Computed values

Crystal  Space group  System  measured  Method  Remark  Net magnetic moment [μB per atom]
Na2Cu2TeO6  C2/m  -  -  hybrid DFT (HSE06)  -  0.0
DyAuGe  P63mc  -  -  DFT (PBEsol)  -  1.6
C14 ZrMn2  P63/mmc  -  -  DFT (PBEsol)  doubtful  0.3
tetragonal Fe₃Co₂Ni  P4/mmm  -3.6% biaxial strain in the (001) plane, other dimensions held  -  AM05  -  2.0
orthorhombic calcium manganite  Pnma  spins ferromagnetic  -  mBJ  -  0.6
tetragonal VTaO₄  I4̄m2  -  -  LAK  -  0.3
orthorhombic HfTiV₂O₈  Imm2  -0.8% biaxial strain in the (001) plane  -  LAK  -  0.2
hexagonal SrMg₂Co₉  P6₃/mmc  -  -  DFT (PBE)  -  1.1
B20 manganese monosilicide  -  -  saturation moment per atom = 0.2 μB (B20, spontaneous moment per Mn; helimagnetic in zero field)  DFT (PBE)  -  0.5
cubic MnNi₂O₄  Fd3̄m  -  -  DFT (PBEsol)  not the ground state; doubtful  0.8
orthorhombic MgGdAl₂  Pnma  -  -  PBE+U  -  1.9
L12 Fe3Pt  Pm-3m  -  saturation moment per atom = 2.15 μB  DFT (PBE)  -  2.1
cubic Pt₂MnGa  Fm3̄m  -  -  WC  -  1.0
tetragonal NbCoNiAl  P4mm  -  -  DFT (PBEsol)  -  0.0
trigonal TiMo₂ReS₈  P3m1  +3% biaxial strain in the (0001) plane  -  RPBE  -  0.0
tetragonal YMnSi  P4/nmm  -  -  DFT (PBEsol)  -  0.6
cubic iron  Im3̄m  started as bcc  saturation moment per atom = 2.2 μB (bcc)  RPBE  -  2.3
MnNiAl2  P4/mmm  -  Ni0.5Mn0.5Al (alloy, Pm-3m): saturation moment per atom = 0.385 μB (4 K, vibrating sample magnetometry)  DFT (PBE)  -  0.3
monoclinic GdPdIn₄  P2₁/m  -  -  PBE+U  -  0.0
Fe2PCl  -  sheet, +1% uniaxial strain along a shortest lattice vector, other dimensions held  -  LDA (VWN)  -  1.0
nickel phosphorus trisulfide  -  isolated sheet  -  DFT (PBEsol)  not the ground state  0.4
MnSiS₃  -  isolated sheet  -  DFT (PBE)  -  0.5
tetragonal NdInOS  P4/nmm  -  -  DFT (PBEsol)  -  0.7
tetragonal BaMnSb₂  I4/mmm  +3% biaxial strain in the (001) plane  -  DFT (LDA)  -  0.0
MnFeNi2  P4/mmm  -1% biaxial strain in the (001) plane  -  DFT (r2SCAN)  -  0.0
MnFePtNi5  Immm  -  -  DFT (r2SCAN)  -  1.3
MnTiO3  R3c  -2.25% biaxial strain in the (0001) plane, other dimensions held  -  DFT (PBEsol)  -  0.0
half-Heusler GdPtSb  -  -  -  DFT (PBE)  -  2.3
CoPd  P-6m2  -  CoPd (phase not stated): saturation moment per atom = 1.16 μB  DFT (PBEsol)  doubtful: the k-mesh, or the interpolation on it, may be too coarse  1.1
tetragonal Ag₂MnSnS₄  I4̄2m  -  -  MS2  -  0.6
rhombohedral Li₄ScCo₃O₈  R3̄m  -  -  PBE+U  -  0.0
L11 CoPt  -  spins alternating (11-20) planes  CoPt (P4/mmm): saturation moment per atom = 1.2 μB (magnetization)  DFT (PBEsol)  -  0.0